Simulation summary

- LaZn2 (Imma): DFT (r2SCAN) volume 22.1 Å³/atom [lab value: volume = 23.00 Å³/atom (diffraction)]
- AgIn3Sb2Te2 (P-4m2): HSEsol volume 33.4 Å³/atom
- Bi2 Mg7 Si2 (No. 166): DFT (r2SCAN) volume 24.2 Å³/atom
- spinel magnesium thioaluminate: r2SCAN+rVV10 volume 18.7 Å³/atom [lab value: MgAl2S4 (Pnma): volume = 19.10 Å³/atom (diffraction)]
- Ag1 Mn1 Se2 (No. 122): DFT (r2SCAN) volume 25.0 Å³/atom
- Ca8 Cd1 Mg1 Ni1 Pt1 (No. 44): DFT (r2SCAN) volume 30.2 Å³/atom
- BN (boron nitride) (No. 6): hybrid DFT (HSE06) volume 10.9 Å³/atom [lab value: BN (F-43m): volume = 5.91 Å³/atom (diffraction)]
- Ru4 Sc3 Sn1 (No. 229): DFT-PBEsol volume 15.8 Å³/atom
- Bi5 Pd3 Te1 (No. 107): DFT-PBEsol volume 23.9 Å³/atom
- In1 La1 Te1 (No. 129): r2SCAN+rVV10 volume 30.7 Å³/atom
- Ca2 F1 Nb2 O6 (No. 98): DFT (r2SCAN) volume 12.8 Å³/atom [lab value: Ca2 F1 Nb2 O6 (Fd-3m): volume = 12.95 Å³/atom (diffraction)]
- Co1 Hf1 Ni1 Si2 Ta1 (No. 160): DFT (r2SCAN) volume 15.2 Å³/atom
- Sb₂Te₃ (antimony tritelluride) (No. 62), NM calculation: r2SCAN+rVV10 volume 33.7 Å³/atom [lab value: Sb2Te3 (R-3m): volume = 31.97 Å³/atom (302 K, diffraction)]
- ordered Ge₀.₅Si₀.₅C (No. 26): DFT (r2SCAN) volume 11.1 Å³/atom
- MgMo2O7 (P21): DFT (r2SCAN) volume 17.2 Å³/atom [lab value: MgMo2O7 (P21/c): volume = 15.68 Å³/atom (diffraction)]
- Ba1 La2 Mn3 Sn3 (No. 129): DFT (r2SCAN) volume 28.0 Å³/atom
- Al4 Bi2 In1 Sb3 (No. 160): HSE06+D3 volume 30.1 Å³/atom
- Ti3SnO8 (Immm): hybrid DFT (HSE06) volume 10.7 Å³/atom
- C1 Hf1 N3 Na1 (No. 67): DFT (r2SCAN) volume 16.6 Å³/atom
- ordered W₀.₅Mo₀.₅AlB (No. 38): DFT (r2SCAN) volume 11.5 Å³/atom
- Ga1 O5 Sc1 Sr2 (No. 46): DFT (r2SCAN) volume 14.2 Å³/atom
- Pt1 Rh1 (No. 166): DFT (r2SCAN) volume 14.5 Å³/atom
- K1 La1 Sn3 Te5 (No. 160): HSE06+D3 volume 33.1 Å³/atom
- BiCuTe (Pnma): r2SCAN+rVV10 volume 29.6 Å³/atom
- MgGa2Te4 (I-4): r2SCAN+rVV10 volume 31.9 Å³/atom
- ordered Cd₀.₁₈₇₅Zn₀.₈₁₂₅O (No. 25): PBE0 volume 12.6 Å³/atom
- Nb3 Se2 (No. 139): vdW-DF-cx volume 19.1 Å³/atom
- WO3 (Iba2): hybrid DFT (HSE06) volume 16.4 Å³/atom [lab value: WO3 (P21/c): volume = 13.24 Å³/atom (diffraction)]
- GeBr4 (P21/c): r2SCAN+rVV10 volume 33.4 Å³/atom [lab value: volume = 34.68 Å³/atom (93 K, diffraction)]
- Al1 O4 Rb5 (No. 29): DFT (r2SCAN) volume 22.4 Å³/atom
- In1 Sb1 Sn3 (No. 9): r2SCAN+rVV10 volume 35.1 Å³/atom
- ordered Ba₀.₂Ca₀.₈Se (No. 166): DFT (r2SCAN) volume 28.1 Å³/atom